Calculated properties

We ran PBEsol on the (10-10) surface of wurtzite ZnO (P63mc) (11.4 Å film) and found that its CBM depth below vacuum is 4.6 eV. As measured, it has an electron affinity of 4.6 eV ((10-10) face).